DFT results

compound	space group	method	result	observed
Y2MoO5	P-1	DFT (r2SCAN)	theoretical smallest direct band-gap energy Eg,dir 0.82 eV	-
Sr9La6Al6Re2Tc2O35	C2/m	hybrid DFT (HSE06)	theoretical smallest direct band-gap energy Eg,dir 2.39 eV	-
CaIn2TiO6	R3	DFT (r2SCAN)	theoretical smallest direct band-gap energy Eg,dir 3.35 eV	-
KFeSe2	C2/c	hybrid DFT (HSE06)	theoretical smallest direct band-gap energy Eg,dir 1.85 eV	-
BiMnSiO5	C2/c	hybrid DFT (HSE06)	theoretical smallest direct band-gap energy Eg,dir 3.73 eV; bandgap calculated with spin–orbit coupling (SOC) 3.71 eV; mass density 6.45 g/cm^3; E_hull (compound itself excluded from the hull) 31 meV/atom	-
LiFeP2O7	P-1	r2SCAN+U	theoretical smallest direct band-gap energy Eg,dir 2.51 eV	LiFeP2O7 (P21): optical gap = 2.58 eV (single crystal, absorption edge in optical transmission)
Ta2O2N	C222_1	DFT (r2SCAN)	theoretical smallest direct band-gap energy Eg,dir 1.03 eV	-
K2ReCl2F4	P42/mnm	DFT (r2SCAN)	theoretical smallest direct band-gap energy Eg,dir 2.14 eV	-
FeCN2	P6_3/mmc	hybrid DFT (HSE06)	theoretical smallest direct band-gap energy Eg,dir 3.08 eV	-
TaCO4	P4_2/mnm	r2SCAN+rVV10	theoretical smallest direct band-gap energy Eg,dir 3.73 eV	-
Sr2Ga2Te5	Pbca	DFT (r2SCAN)	theoretical smallest direct band-gap energy Eg,dir 1.51 eV	-
BeAlAsTe	R3m	DFT (r2SCAN)	theoretical smallest direct band-gap energy Eg,dir 2.51 eV	-
La2SiO4	P-1	DFT (r2SCAN)	theoretical smallest direct band-gap energy Eg,dir 1.23 eV	-
Al5BiP4	P2_1	r2SCAN+rVV10	theoretical smallest direct band-gap energy Eg,dir 2.10 eV	-
RhPS	Pca2_1	hybrid DFT (HSE06)	theoretical smallest direct band-gap energy Eg,dir 2.52 eV	-
ordered Cs0.75Rb0.25Au	P6_3/mmc	hybrid DFT (HSE06)	theoretical smallest direct band-gap energy Eg,dir 3.10 eV; bandgap calculated with spin–orbit coupling (SOC) 3.00 eV	-